| formula | symmetry | system | method | result | observed |
|---|---|---|---|---|---|
| Na3AuS2 | R-3c | - | r2SCAN+D4 | lowest zone-centre optic mode frequency (negative when imaginary) 58.15 cm-1; ε∞ (isotropic average) 4.019; static refractive index n(0) averaged over directions 2.005; refractive index difference ne − no 0.394 | - |
| eta-manganese(II) nitride | I4/mmm | ε_[001] = -2.4%, uniaxial | PBEsol+SOC | calculated energy gap 0.0 eV | - |
| LaY2In | P4/mmm | - | LDA | E_form -0.3 eV per atom | - |
| NiAs-type PtSn | - | +1.6% equibiaxial strain in (11-20), other strain components zero | revTPSS | calculated energy gap 0.0 eV | unstrained PtSn (B8_1, P63/mmc): band gap = 0 eV (a metal, no gap) |
| AuMg4 | I4/mmm | - | r2SCAN+SOC | calculated energy gap 0.0 eV | - |
| CsRb2At3 | P-3m1 | biaxial ε∥ = -0.5%, (0001) plane | DSH | calculated energy gap 5.5 eV | - |
| barium indate | I-42m | - | DD-RSH-CAM | calculated energy gap 4.3 eV | Ba2In2O5 (Ima2): optical gap = 2.94 eV (at an unstated temperature, by diffuse reflectance spectroscopy, on a polycrystal) |
| ordered In0.75Al0.25As0.5Sb0.5 | Pmm2 | - | HSE06 | calculated minimum direct band gap 0.568 eV | - |
| yttrium niobate | I41/amd | - | GGA-PBEsol | lowest zone-centre optic mode frequency (negative when imaginary) 84.71 cm-1; ε∞ (isotropic average) 4.086; mean phonon thermal conductivity κph at a temperature of 300 K 3.209 W m-1 K-1; lattice thermal conductivity perpendicular to the c axis at 300 K 3.080 W m-1 K-1; lattice thermal conductivity κL along c at 300 K 3.467 W m-1 K-1; Tr(κL)/3 at 300 K with zero isotopic mass variance 3.210 W m-1 K-1 | - |
| SrLu2S2H4 | I4/mmm | ε_[100] = +0.5%, uniaxial | AM05 | energy relative to the unstrained structure 0.160 meV/atom; stress along the uniaxial loading direction (positive for tension) 0.723 GPa | - |
| W2CSi | Imm2 | - | vdW-DF2 | V/N 14 Å^3/atom | - |
| Zr2TiCu | P4/mmm | biaxial ε∥ = +2%, (100) plane | SCAN | calculated energy gap 0.0 eV | - |